Calculated properties

Task: estimate the DFT (PBEsol) result for an isolated sheet of zirconium tin sulfide (ZrSnS₄).
Answer: theoretical direct band gap 0.853 eV

Q: What does DFT (LDA) give for bismuth thioiodide in #62 (in the unit cell of BiSBr)?
A: The theoretical direct band gap is 1.530 eV.
Experimentally, unstrained BiSI (Pnma) has a smallest direct gap of 1.63 eV (room-temperature photoluminescence peak).